Simulation summary

fluorite-type CoSi2
functional: r2SCAN
calculated band gap: 0.00 eV

BaAu2SnS4 (space group I222)
functional: r2SCAN
energy of formation: -0.90 eV per atom

Tl2SCl6 (space group No. 71), on the lattice of K2SCl6
functional: HSE06
calculated smallest direct gap: 3.156 eV

TaNb6In (space group Pm-3)
functional: r2SCAN
resistivity at 300 K: 63.3 μΩ cm

zinc telluride (ZnTe) (space group No. 62)
functional: HSE06
remark: doubtful: the cell may not be fully relaxed
calculated band gap: 2.38 eV
experiment: ZnTe (F-43m): band gap = 2.26 eV

ordered ZrS0.5Se0.5Te (space group No. 156), -3% biaxial strain in the (0001) plane
functional: rMGGAC
density of states within about 0.2 eV of the Fermi level: 0.185 states/eV per atom

NbRh7 intermetallic (space group No. 225)
functional: GFN1-xTB (tight binding)
remark: without LO-TO splitting
top optical phonon: 222 cm⁻¹

Cd2Zn4S3Se3 (space group P3m1), +1% biaxial strain in the (10-10) plane, other dimensions held
functional: HSE06
calculated band gap: 1.64 eV

magnesium oxide (MgO)
functional: LC-ωPBE
calculated band gap: 12.32 eV
experiment: band gap = 7.77 eV (rocksalt, 300 K)

Hf2Ge (space group I4/mcm), +1.5% uniaxial strain along [100]
functional: PBEsol
remark: doubtful
density of states within about 0.2 eV of the Fermi level: 0.379 states/eV per atom

ordered CuHgScTe0.5S2.5 (space group No. 1)
functional: HISS+SOC
mean electron mass: 0.34 electron masses

Y3PtZn2 (space group P4/mmm)
functional: BLYP
density of states within about 0.2 eV of the Fermi level: 0.667 states/eV per atom

ZnGa2STeSe2 (space group No. 1)
functional: r2SCAN
mean electronic relative permittivity: 7.015
long-wavelength refractive index (mean over directions): 2.648

NS (space group No. 14), at 1.5 GPa
functional: rVV10
remark: doubtful: a label or description may not fit the structure that was computed
calculated band gap: 1.72 eV

YZrZn6 intermetallic (space group No. 187)
functional: PBEsol
lowest optical phonon at the zone centre (negative if imaginary): 41.62 cm⁻¹

silver tin hydride (Ag2SnH6) (space group No. 164)
functional: LDA
density of states within about 0.2 eV of the Fermi level: 0.121 states/eV per atom